Zn₄HgCdTe₆ [P3m1, no. 156], neutral Zn-on-Te antisite defect (Zn_{Te}) (site 5 of 6), supercell size: 36 atoms | PBE0@PBE (remark: doubtful: the step to a band edge, which was taken from another method's bands, may not hold here) | calculated largest energy gap near the Fermi level 1.407 eV | calculated energy separation between the highest filled and lowest empty states 1.407 eV
rutile GeO₂, neutral Ge-site vacancy (V_{Ge}), supercell size: 24 atoms | PBE | total magnetization of the cell 3.942 Bohr magnetons | largest on-site spin moment 0.507 Bohr magnetons
Ti₄CN [I4̄m2, no. 119] | PET-OMAD-S (machine-learned potential) | V/N 12.7 Å^3/atom
K₃P [P6₃/mmc, no. 194], (0001) slab, 15.2 Å thick film | PW91 (remark: doubtful: it includes the strain energy of another functional's geometry) | surface formation energy 0.21 J/m2
AlCuMn₂ [Pmmm, no. 47], (1 1 0) slab, 6.4 Å thick film | PBEsol | vacuum work function 4.64 eV
ordered Mg₀.₆Zn₀.₄O [C2/m, no. 12], (1 0 0) slab, 8.6 Å thick film | PBEsol | surface formation energy 2.67 J/m2
NiFe₂ [P3̄m1, no. 164], (101̄0) slab, 7.0 Å thick film | PBE | mean nearest-neighbour distance 2.404 angstrom | separation of the film's two opposite outermost atomic planes 4.790 angstrom | shortest interatomic distance 2.392 angstrom
ε-InSe [P-6m2], sheet, 3 layers | PBE+D3(BJ) | electron affinity 4.66 eV [experiment: InSe (layered, R3m): electron affinity = 4.45 eV (few layers)]
ordered Sn₀.₅Si₀.₅C [P3m1, no. 156], neutral interstitial C (Cᵢ), vs. pure elements, 36 atoms/cell | AM05 (remark: doubtful: it includes the strain energy of another functional's geometry) | defect formation enthalpy ΔHf 3.73 eV
beta-Si₃N₄, neutral N-site vacancy (V_{N}) (site 1 of 2), Si-rich environment, 42 atoms per supercell | optB88-vdW (remark: doubtful: it includes the strain energy of another functional's geometry) | defect formation enthalpy ΔHf 3.69 eV
TaSi₃C₄ [P3m1, no. 156] | PBEsol | density of states within about 0.4 eV of the Fermi energy 0.229 states/eV per atom
ordered PtGe₀.₅Si₀.₅ [Pmn2₁, no. 31], (1 0 0) slab, 7.3 Å thick film | r²SCAN | calculated bandgap energy 0.00 eV
BiSnSbTe₄, I-for-Te substitution (I_{Te}) (next to 3 Bi and 3 Sn) in a sheet, substituted fraction x = 1/16 | PW91 | calculated largest energy gap near the Fermi level 0.678 eV | calculated energy separation between the highest filled and lowest empty states 0.000 eV
2H-TaS₂ [P6₃/mmc, no. 194], free-standing 2D crystal, 1 monolayer | rev-vdW-DF2 | vacuum work function 6.15 eV [experiment: TaS2 (P63/mmc): work function = 5.6 eV]
MgCd3Hg2Zn2Te8 [C2] | PBEsol+D3(BJ) | mh* (harmonic average over directions) 0.162 m0 | mixing energy relative to Cd₂HgZnTe₄ and Mg₂HgZnTe₄ in the I4̄ structure 0.076 meV per atom
SeS [P4/mmm, no. 123] | LDA | density of states within about 0.2 eV of the Fermi energy 0.479 states/eV per atom | average band velocity magnitude at EF 14.56 10⁵ m/s
AgAu [R3̄m, no. 166], (112̄0) slab, 7.2 Å thick film | PBEsol | vacuum work function 4.72 eV
baddeleyite-type HfO₂, (0 1 0) slab, 7.7 Å thick film | PBE | valence band maximum below the vacuum level 3.50 eV
Pb₂SrCs₃Cl₉ [P3̄m1, no. 164] | PBEsol | V/N 35.5 Å^3/atom
ZrBr₄ [P2/c, no. 13] | PBE+D3(BJ) (remark: doubtful) | average electron effective mass 2.83 m0
ordered In₀.₆Al₀.₂Ga₀.₂As [Cm, no. 8] | PET-OMAD-S+D3(BJ) (machine-learned potential) | vL (polycrystal) 4.312 km s⁻¹ | transverse acoustic velocity vT in polycrystalline form 2.271 km s⁻¹ | Debye temperature from elastic constants 258.1 K
NbTiGeSi₃ [C2, no. 5], (1 0 0) slab, 6.3 Å thick film | PBE (remark: doubtful: it includes the strain energy of another functional's geometry) | surface formation energy 1.83 J/m2
Mg5Au [R32], Ag substituting for Au, 1 in 4 | PBEsol | a-axis length 5.302 angstrom | c-axis lattice parameter 14.73 angstrom | ⟨d⟩ from the doped site to its 12 NNs 3.051 angstrom | ΔV_atom/V_atom 0.761 %
SrCu2Ge2 [I4/mmm], (100) surface, 6.3 Å film | MACE-MPA-0 (machine-learned potential) | surface formation energy 0.88 J/m2
In2Ga2AlP5 [R3m] | revPBE+D3(BJ) | mh* (harmonic average over directions) 0.225 m0
PbAu₂Ca₂ [P4/mbm, no. 127], As-for-Pb substitution (As_{Pb}), substituted fraction x = 1/6 | PBEsol | density of states within about 0.4 eV of the Fermi energy 0.406 states/eV per atom
1T-HfS₂ [P3̄m1, no. 164], La-for-Hf substitution (La_{Hf}), substituted fraction x = 1/9 | PBE+D3(BJ) | a-axis length 3.673 angstrom | c-axis lattice parameter 5.586 angstrom | ⟨d⟩ from the doped site to its 6 NNs 2.841 angstrom | ΔV_atom/V_atom 1.076 %
Al₆ThLu [P6̄m2, no. 187], (112̄0) slab, 9.4 Å thick film | r²SCAN+D3(BJ)-ATM | density of states within about 0.2 eV of the Fermi energy 0.486 states/eV per atom
Heusler Co₂FeGe, (1 1 0) slab, 8.1 Å thick film | PBEsol | vacuum work function 4.81 eV
Ni₂YB₂C [I4/mmm, no. 139], (1 0 0) slab, 7.0 Å thick film | RPBE | vacuum work function 3.92 eV
Hf4Ta2In5 [C2/c] | optB88-vdW (remark: doubtful: it includes the strain energy of another functional's geometry) | formation energy -0.03 eV per atom
zinc-blende CuCl, (1 1 0) slab, 3.8 Å thick film | HSE06 | valence band maximum below the vacuum level 5.83 eV